DFT results

| Crystal | Symmetry | Case | observed | Method | Remark | Result |
|---|---|---|---|---|---|---|
| Ti2TaNbO8 | Pm | - | - | DFT-PBEsol | - | length of lattice vector a 4.728 Å; unit-cell parameter b 2.962 Å; c 9.476 Å; D_calc 6.227 g/cc; mean nearest-neighbour distance 1.968 Å; lattice angle β of the conventional cell 90.05 degrees |
| MgZn3O4 | Pm | +4.5% shear strain between [100] and [001] | - | PBE+D3 | - | hole effective mass (harmonic mean over directions) 0.652 m_e |
| TlSe-type InGaSe₂ | - | - | - | SevenNet-l3i5 (machine-learned potential) | doubtful: it includes the strain energy of another functional's geometry | E_form -0.50 eV atom⁻¹ |
| Bi1 Hf2 Li1 O6 | C2/m | - | - | MACE-MPA-0+D3(BJ) (machine-learned potential) | - | lowest zone-center optical phonon frequency (negative if imaginary) -36.20 cm-1 |
| Cs2 S5 Si3 Sr8 | Fmm2 | - | - | RPBE | doubtful: it includes the strain energy of another functional's geometry | E_form -0.88 eV atom⁻¹ |
| Al2 As1 Ga2 N3 | Pm | - | - | DFT (LDA) | - | near-Fermi-level density of states (DOS, window half-width ≈ 0.2 eV) 0.066 states/eV per atom |
| C2 Ca3 Hf3 Si2 | P4̄m2 | - | - | DFT-PBEsol | - | calculated bandgap energy 0.00 eV |
| C8 Pb1 Si7 | Pm | - | - | DFT (LDA) | doubtful: it includes the strain energy of another functional's geometry | E_form 0.05 eV atom⁻¹ |
| Mg1 Se1 | P6₃mc | - | - | DFT-PBE | - | hole effective mass (harmonic mean over directions) 0.563 m_e |
| Nb1 O4 Ta1 | Cmmm | P = 5 GPa | - | DFT-PBEsol | - | near-Fermi-level density of states (DOS, window half-width ≈ 0.2 eV) 0.464 states/eV per atom |
| As4 Ga5 P2 Sb1 | R3 | using the Ga₅AlP₂As₄ cell parameters | - | DFT-PBEsol | - | near-Fermi-level density of states (DOS, window half-width ≈ 0.4 eV) 0.243 states/eV per atom |
| ilmenite MgSnO₃ | - | [0001] axis strained uniaxially by +1.5% | - | SevenNet-0 (machine-learned potential) | - | strain energy 1.310 meV per atom; longitudinal stress in uniaxial tension (+) or compression (−) 2.407 GPa |
| In1 N2 Sc1 | P3m1 | - | - | PW91 | - | calculated bandgap energy 0.89 eV |
| Ge3 Hf1 N8 Si2 | Pm | - | - | DFT-PBEsol | - | D_calc 5.406 g/cc; mean nearest-neighbour distance 1.793 Å; length of lattice vector a 7.966 Å; unit-cell parameter b 3.073 Å; c 7.993 Å; lattice angle β of the conventional cell 117.6 degrees |
| In1 Pd5 Sn1 | R3m | - | - | DFT-PBEsol | doubtful: it includes the strain energy of another functional's geometry | E_form -0.31 eV atom⁻¹ |
| P4 Si3 | P6₃/m | - | - | DFT (r2SCAN) | - | calculated bandgap energy 0.18 eV |
| wurtzite InAs | P6₃mc | - | InAs (F-43m): volume = 27.79 Å³/atom (diffraction) | DFT-PBE | - | mean atomic volume 29.4 Å³ per atom |
| Mo3 O12 W1 | Pm | biaxial ε∥ = +4.5%, (001) plane | - | HSE06@PBE | - | calculated smallest direct gap 4.359 eV |
| ZrTiN2 | P2/m | -1.2% uniaxial strain along [001] | - | MACE-MPA-0 (machine-learned potential) | - | mean atomic volume 10.9 Å³ per atom |
| rocksalt GeSe | - | - | GeSe (Pnma): volume = 22.91 Å³/atom (diffraction) | DFT-PBEsol | - | mean atomic volume 21.5 Å³ per atom |
| S9 Se1 Sn5 | - | freestanding sheet | - | DFT (r2SCAN) | doubtful | ionization energy 6.67 eV |
| LiGaOTe | P3m1 | - | - | SevenNet-l3i5 (machine-learned potential) | - | E_form -0.85 eV atom⁻¹ |
| Ge2 Sc2 Se5 | P3̄m1 | - | - | GW (G0W0 from PBE) | - | calculated smallest direct gap 1.163 eV |
| B2 N1 P1 | - | freestanding sheet, uniaxially strained by -1.6% along a shortest lattice vector | - | DFT-PBEsol | - | electron affinity 3.19 eV |
| Be1 S1 | P4₂/mnm | - | - | DFT-PBEsol | - | mean atomic volume 14.8 Å³ per atom |
| As1 Bi1 Co1 Rh1 | P3m1 | - | - | DFT-PBEsol | - | mean atomic volume 17.2 Å³ per atom |
| Ba3 O9 Sn1 Ti2 | Cm | - | - | MACE-MPA-0 (machine-learned potential) | without LO-TO splitting | top zone-centre optical mode 722 cm-1 |
| NaLi2CuTiSe4 | P-42m | -1% biaxial strain in the (001) plane | - | DFT-PBE | - | mean atomic volume 24.9 Å³ per atom |
| Cr1 Na1 O2 | C2/m | -4.5% (001) biaxial strain, out-of-plane dimension fixed | - | DFT-PBEsol | - | magnetic moment per atom 0.00 μB per atom |
| S2 Se1 Sn2 Te1 | P3m1 | biaxial ε∥ = +1%, (0001) plane | - | PBE+D3(BJ) | - | (0001) out-of-plane strain -1.019 % |
| In3 N8 Sc4 Y1 | Pm | biaxial ε∥ = -0.8%, (001) plane | - | DFT (r2SCAN) | - | hole effective mass (harmonic mean over directions) 0.628 m_e; strain energy 2.403 meV per atom; average in-plane stress (tensile positive) -3.633 GPa |
| Al1 Sn1 | P6₃/mmc | - | - | PET-MAD-S 1.6 (machine-learned potential) | - | mean atomic volume 23.4 Å³ per atom |